1. tetragonal In₂SiS in P-4m2, No. 115: r²SCAN bulk modulus 55 GPa
2. rhombohedral InSb₂Se in R3m, No. 160, atomically thin sheet, 1 layer thick: r2SCAN+D3(BJ) (remark: doubtful) work function 5.49 eV
3. tetragonal lanthanum antimonide (LaSb) in P4/mmm, No. 123, (110) face, 14.6 Å slab: r²SCAN theoretical band gap 0.00 eV; vs expt.: bulk LaSb (NaCl type, Fm-3m): band gap 0 eV (a metal, no gap)
4. Zn8S4Se3Te in Pmm2: GGA-PBEsol theoretical widest gap near the Fermi level 0.878 eV, theoretical gap between filled and empty levels 0.878 eV
5. monoclinic Al₂In₂N₃Sb in Pm, No. 6, C-for-N substitution (site 3 of 6), 1-in-12 replacement: GAM (remark: doubtful: it includes the strain energy of another functional's geometry) substitution energy 1.69 eV
6. φ-In₂Ag, (100) face, 13.6 Å slab: r²SCAN density of states within about 0.2 eV of the Fermi level 0.425 states/eV per atom
7. orthorhombic strontium cadmium oxide (Sr₂CdO₃) in Immm, No. 71, neutral interstitial F atom, 30 atoms per supercell, pure elements as reference: HSE formation energy -0.62 eV
8. NaAgF4 in I4/mcm: DD-PBE0 theoretical gap between filled and empty levels 5.172 eV
9. rhombohedral intermetallic Ca₂Pd₃Au in R-3m, No. 166, neutral Au on the Pd site, 24 atoms per supercell, pure elements as reference: GGA-PBEsol formation energy -0.08 eV
10. monoclinic ordered In₀.₄Al₀.₆N in C2, No. 5, Mg-for-Al substitution (site 1 of 2), 1-in-9 replacement: GGA-PBEsol net spin moment of the cell 1 μB, largest spin moment on one atom 0.133 μB
11. rhombohedral Ga₄BAs₄Sb in R3m, No. 160, neutral B-site vacancy, 40-atom simulation cell: HSE theoretical gap between filled and empty levels 0.000 eV
12. trigonal RhBaTeO₆ in P312, No. 149: GGA-PBEsol bulk modulus 98 GPa
13. rhombohedral ordered Mg₀.₅Cd₀.₅S₀.₇₅Te₀.₂₅ in R3m, No. 160: HSE12 theoretical band gap 1.68 eV
14. Ti5Ge3 in P63/mcm, Cu substituting for Ge, 1 in 12: r2SCAN-L density of states within about 0.4 eV of the Fermi level 0.769 states/eV per atom
15. HfZrIr3W in R3m: r2SCAN+D3(BJ) formation energy -0.69 eV/atom
16. InAlGa2As2Sb2 in Cm: HSE volume 27.2 Å³/atom
17. orthorhombic intermetallic Ca₄Cu₃Zn in Pmm2, No. 25, neutral Zn-site vacancy, 32-atom simulation cell: GGA-PBEsol density of states within about 0.4 eV of the Fermi level 0.618 states/eV per atom
18. HfTaSe in P4/nmm, sheet, 1 layer: rVV10 (remark: doubtful) density of states within about 0.2 eV of the Fermi level 0.681 states/eV per atom
19. cubic lithium calcium germanide (Li₂CaGe) in Fm-3m, No. 225, (110) face, 9.3 Å slab: LDA surface energy 0.91 J/m2
20. tetragonal manganese cobalt silicide (MnCo₂Si) in P4/mmm, No. 123: r²SCAN (remark: doubtful: the average over energy may be far from the value at the Fermi level itself, and can even change the other way) spin polarisation near the Fermi level 88.53 %
21. monoclinic intermetallic Y₂Pt₂In₃ in C2/m, No. 12, (001) face, 6.8 Å slab: r²SCAN density of states within about 0.2 eV of the Fermi level 0.604 states/eV per atom
22. Cd4SnS3Te2 in R3m, (11-20) surface, 4.1 Å film: HSE (remark: doubtful: this k-mesh is coarse for a metal) electron affinity 3.13 eV
23. rhombohedral yttrium nitride (Y₄N₃) in R-3m, No. 166, (11-20) face, 6.9 Å slab: GGA-PBEsol work function 2.90 eV
24. Ba2SrAu3Zn6Ga3 in Fmm2: r²SCAN density of states within about 0.4 eV of the Fermi level 0.453 states/eV per atom, energy of mixing from BaAuZn2Ga and SrAuZn2Ga in the I4mm structure 1.526 meV/atom
25. trigonal chromium titanium hafnium nitride (CrTiHfN₃) in P3m1, No. 156, (11-20) face, 4.6 Å slab: HSE (remark: not the ground state) largest spin moment on one atom 3.064 μB
26. hexagonal niobium manganese germanide (Nb₂Mn₃Ge) in P6₃/mmc, No. 194: r²SCAN density of states within about 0.4 eV of the Fermi level 0.840 states/eV per atom, spin polarisation near the Fermi level 4.23 %, largest spin moment on one atom 2.024 μB
27. Zr2TiSe3Te3 in Cm: SevenNet-0 (machine-learned potential) (remark: doubtful: it includes the strain energy of another functional's geometry) formation energy -1.05 eV/atom
28. orthorhombic AcLaBa₂O₄I₂ in Amm2, No. 38: r²SCAN (remark: doubtful) mean electron effective mass 1.45 m_e
29. monoclinic Hf₃PTe₃ in P2₁/m, No. 11: SevenNet-0 (machine-learned potential) formation energy -1.02 eV/atom
30. tetragonal cesium cadmium arsenide (CsCdAs) in P4/nmm, No. 129, (100) face, 11.5 Å slab: HISS (remark: doubtful: it includes the strain energy of another functional's geometry) surface energy 0.38 J/m2
31. LaAu2Ag2 in I4/mmm, (101) surface, 11.5 Å film: HSE work function 4.02 eV
32. orthorhombic SnClI in Pnma, No. 62: r2SCAN+rVV10 lattice constant a 8.526 Å, lattice constant b 4.387 Å, lattice constant c 10.14 Å; vs expt.: a = 8.42, b = 4.43, c = 10.04 Å (X-ray diffraction, on the paper's own axes)